Calculated properties

At the r2SCAN level, TaSn intermetallic (Pmma, #51) shows a crystal density of 9.41 g/cm^3, a formation energy with respect to competing phases of 92 meV/atom, an E_coh per atom of 5.57 eV/atom and an electronic DOS g(E_F) of 0.69 per eV per atom. At the r2SCAN+rVV10 level, silver tin telluride (AgSnTe₂) (R3̄m, #166) shows a crystal density of 7.35 g/cm^3, a formation energy with respect to competing phases of -26 meV/atom, an E_coh per atom of 3.12 eV/atom and an electronic DOS g(E_F) of 0.22 per eV per atom. According to r2SCAN, TiV3N4 (P63/mmc) has a K_0 of 330 GPa. According to r2SCAN+rVV10, magnesium nickel phosphide (Mg₂NiP₂) (C2/m, #12) has a crystal density of 3.68 g/cm^3, a formation energy with respect to competing phases of 160 meV/atom, an E_coh per atom of 3.68 eV/atom and an electronic DOS g(E_F) of 0.36 per eV per atom. According to r2SCAN, dolomite-type SrMg(CO₃)₂ has a magnetic moment per atom of 0.00 μB/atom. According to r2SCAN+U, barium manganese tantalum oxide (BaMnTaO₅) (C2/m, #12) has a formation energy of -2.96 eV/atom. According to r2SCAN, ordered Ga₁.₅Al₀.₅O₃ (Cm, #8) has a magnetic moment per atom of 0.00 μB/atom. According to r2SCAN, Sc2MoN (R-3m) has a formation energy of -0.82 eV/atom. At the r2SCAN level, LiY intermetallic (P3̄, #147) shows a mean atomic volume of 27.5 Å³/atom. At the r2SCAN+rVV10 level, gold bismuth sulfide (Au₈Bi₂S) (P2₁/m, #11) (without spin polarization) shows a mean atomic volume of 20.2 Å³/atom. According to r2SCAN+rVV10, calcium tin sulfide (Ca₂SnS₄) (I4̄, #82) has a crystal density of 2.58 g/cm^3 and an E_coh per atom of 4.26 eV/atom. Experimentally, Ca2SnS4 (orthorhombic, Pnma) has a density of 2.9256 g/cm³ (calculated from X-ray cell). At the r2SCAN+U level, cubic cobalt monoxide (Fm3̄m, #225) shows a crystal density of 6.43 g/cm^3 and a formation energy with respect to competing phases of -75 meV/atom. When it is measured, the density is 6.44 g/cm³ (single crystal, 298 K). According to r2SCANh, lead orthophosphate (Pb₃(PO₄)₂) (C2/c, #15) has a mean atomic volume of 15.2 Å³/atom. In experiments on it, the volume is 15.05 Å³/atom (diffraction). At the r2SCAN+rVV10 level, magnesium titanium selenide (Mg₂Ti₂Se₅) (C2/m, #12) (remark: the magnetic order is undecided) shows a magnetic moment per atom of 0.22 μB/atom. At the r2SCAN level, titanium germanide (Ti₇Ge) (P6̄m2, #187) shows a maximum atomic magnetic moment μ_max of 0.61 μ_B, a magnetization of 0.00 T and an unsigned degree of spin polarisation at E_F of 0.00 %. According to r2SCAN, a (112)-oriented surface of Ti₄Mn₂InAl intermetallic (P4̄m2, #115) has an E_vac − E_F of 4.35 eV. At the r2SCAN level, yttrium copper magnesium sulfide (Y₂Cu₂MgS₅) (P2₁/c, #14) shows a magnetic moment per atom of 0.00 μB/atom. At the r2SCAN level, erbium aluminum nitride (Er₂Al₃N₅) (P2/m, #10) shows a crystal density of 6.57 g/cm^3 and a formation energy with respect to competing phases of 261 meV/atom. At the r2SCAN+rVV10 level, manganese tantalum niobium sulfide (MnTaNb₂S₆) (P6₃22, #182) shows a crystal density of 5.64 g/cm^3, a formation energy with respect to competing phases of 0 meV/atom, an E_coh per atom of 5.71 eV/atom and an electronic DOS g(E_F) of 0.31 per eV per atom. According to r2SCAN, Li3Mg2Hf2O6N (C2/m) has a mean atomic volume of 10.0 Å³/atom. According to r2SCAN, lanthanum molybdenum oxide (La₂MoO₅) (P4/m, #83) has a magnetic moment per atom of 0.00 μB/atom. According to r2SCAN+rVV10, copper tin oxide (Cu₃SnO₅) (P1, #1) has a magnetic moment per atom of 0.00 μB/atom. At the r2SCAN+U level, Al1 B3 Mo2 O9 (P3̄c1, #165) shows a maximum atomic magnetic moment μ_max of 1.81 μ_B, a magnetization of 0.00 T and a magnetic energy difference ΔE = E_other − E_FM (lowest-energy other order) of -8 meV per magnetic atom. According to r2SCAN+U, scandium titanium iridium oxide (Sc₂Ti₃IrO₁₂) (P2, #3) has a magnetic moment per atom of 0.00 μB/atom. At the r2SCAN level, the B2 MnZn (211) surface (Pm3̄m, #221) shows a surface energy σ of 1.50 J/m^2. At the HSE06 level, As2 F4 O3 (C2/c, #15) shows a calculated E_g of 4.45 eV. According to HSE06, TlFeTe2 (P21/c) has a formation energy of -0.27 eV/atom. At the PET-OMat, harmonic, on a structure that the potential relaxed and DFT didn't level, GeTaS4 (Amm2) shows a lowest Γ-point optical phonon frequency from a machine-learned potential (negative if imaginary) of -9 1/cm, a highest Γ-point phonon frequency without LO-TO splitting (machine-learning potential) of 434 1/cm, a lowest phonon frequency at cell-doubling wavevectors from a machine-learning potential (negative if imaginary) of -12 1/cm and a highest phonon wavenumber calculated with a machine-learning force field of 434 1/cm. At the r2SCAN+DMFT at 600 K with a fixed double counting, paramagnetic level, iron ditelluride (FeTe₂) (C2/m, #12) (double counting: fixed, bands: r2scan, kelvin: 600) shows a DMFT bandgap E_g in the PM phase of 0.0 eV, a largest screened local moment along one axis from paramagnetic DMFT of 0.85 μ_B and a largest instantaneous local magnetic moment along one axis from DMFT of 1.78 μ_B. As measured, FeTe2 (Pnnm) has a band gap of 0.35 eV (electrical transport). At the r2SCAN level, ScIn4N5 (I4/m) shows a crystal density of 7.69 g/cm^3, a formation energy with respect to competing phases of 165 meV/atom and an E_coh per atom of 4.11 eV/atom. At the r2SCAN+rVV10 level, magnesium beryllium carbide (MgBeC) (P6₃/mmc, #194) shows a crystal density of 2.65 g/cm^3 and an E_coh per atom of 4.45 eV/atom. At the PBEsol level, a (101̄0)-oriented surface of chromium silicide (Cr₅Si₃) (P6₃/mcm, #193) shows a surface energy σ of 2.68 J/m^2.